DFT results

Q: What does r²SCAN+rVV10 give for ScVO<sub>2</sub>(SeO<sub>3</sub>)<sub>2</sub> (#14)?
A: The volume is 13 Å³ per atom.
In experiments on ScVO2(SeO3)2 (P21/c), the volume is 13.42 Å³/atom (298 K, diffraction).

Task: estimate the r2SCAN result for CuTlGa<sub>2</sub> (#129) (spin-paired calculation).
Answer: volume 20 Å³ per atom

Q: What does optB86b-vdW give for BaSnP (#129)?
A: The volume is 32 Å³ per atom.

Task: estimate the r²SCAN+U result for Li<sub>2</sub>MoF<sub>5</sub> (#87).
Answer: volume 13 Å³ per atom

Q: What does PBEsol give for CaZnGa (#44)?
A: The volume is 20 Å³ per atom.

Task: estimate the r2SCAN result for Mo<sub>3</sub>SiP<sub>2</sub> (#187).
Answer: volume 15 Å³ per atom

Task: estimate the r2SCAN result for Nb3GeH (P42/mmc).
Answer: volume 14 Å³ per atom

Task: estimate the r2SCAN result for PbPtSe (#146).
Answer: volume 22 Å³ per atom

Task: estimate the r2SCAN result for YZnGe (#187).
Answer: volume 20 Å³ per atom

Task: estimate the r²SCAN+rVV10 result for Li<sub>3</sub>AuSe<sub>2</sub> (#167).
Answer: volume 19 Å³ per atom

Task: estimate the r2SCAN result for TaNbS<sub>6</sub> (#6).
Answer: volume 19 Å³ per atom

Task: estimate the r2SCAN result for RbZr<sub>2</sub>Pd<sub>2</sub>As<sub>3</sub> (#164).
Answer: volume 23 Å³ per atom

Q: What does r2SCAN give for Na<sub>6</sub>MgCH<sub>4</sub>I<sub>8</sub> (#216)?
A: The volume is 28 Å³ per atom.

Task: estimate the r²SCAN+rVV10 result for RuGaAl (#107).
Answer: volume 14 Å³ per atom

Task: estimate the vdW-DF-cx result for NbReO<sub>6</sub> (#107).
Answer: volume 14 Å³ per atom

Q: What does r²SCAN+D4 give for monoclinic YO(OH)?
A: The volume is 11 Å³ per atom.